Q: What does r2SCAN give for BeGeAs₂ (space group I4̄2d, #122)?
A: The cell volume per atom is 20 Å^3/atom.

Task: estimate the HSE06 result for tribarium tungstate (Ba₃WO₆) (space group Fm3̄m, #225).
Answer: cell volume per atom 17 Å^3/atom

Q: What does r2SCAN give for yttrium digermanate (Y₂Ge₂O₇) (space group P2₁/c, #14)?
A: The cell volume per atom is 14 Å^3/atom.
Experiment gives Y2Ge2O7 (P41212) a volume of 13.02 Å³/atom (diffraction).

Task: estimate the r2SCAN result for Ho₁₁Ni₄Al₉ (space group Cmmm, #65).
Answer: cell volume per atom 21 Å^3/atom

Task: estimate the r2SCAN+rVV10 result for Y₄Ir₇Ge₆ (space group Im3̄m, #229).
Answer: cell volume per atom 17 Å^3/atom

Q: What does r2SCAN give for BaCaGe (space group Pnma)?
A: The cell volume per atom is 33 Å^3/atom.

Q: What does r2SCAN give for La9Co2Sn3 (space group P-3m1)?
A: The cell volume per atom is 31 Å^3/atom.

Task: estimate the r2SCAN+rVV10 result for PdInSn₂ (space group Cmce, #64).
Answer: cell volume per atom 22 Å^3/atom